We ran PBE0 on rutile CrO2 [P42/mnm] and found that its net magnetic moment μ is 0.67 Bohr magnetons per atom. Measurements on it find a saturation moment per atom of 0.67 μB (rutile, 0 K).
When spinel ZnSc2S4 is calculated with BEEF-vdW, the atomic volume is 21.1 A^3/atom.
When α-As2Te3 is calculated with vdW-DF-cx, the atomic volume is 27.7 A^3/atom. When it is measured, the volume is 28.47 Å³/atom (diffraction).
We ran optB86b-vdW on V2AlC MAX phase [P63/mmc] (remark: the same as without the splitting, since it is a metal in optB86b-vdW) and found that its maximum phonon frequency at Γ with the non-analytical term correction is 706 cm-1.